DFT results

1T-tin(IV) selenide [P3̄m1, No. 164] by Boltzmann equation in r²SCAN+rVV10 -> relative coherence contribution to the lattice thermal conductivity at 300 K (BTE, r2SCAN) 1.07 %, r2SCAN Boltzmann-transport lattice thermal conductivity anisotropy (highest/lowest direction) at 300 K 6.47, κ_lat along the lowest-conductivity axis (T = 300 K, r2SCAN+rVV10) 1.497 W/(m K), r2SCAN+vdW average phonon linewidth-to-frequency ratio at 300 K 1.5 %, directionally averaged lattice thermal conductivity κL at 300 K from the r2SCAN phonon BTE 6.95 W/(m K); vs observed: thermal conductivity = 6.9 W/(m K) (single crystal, in the basal plane, 300 K, laser flash)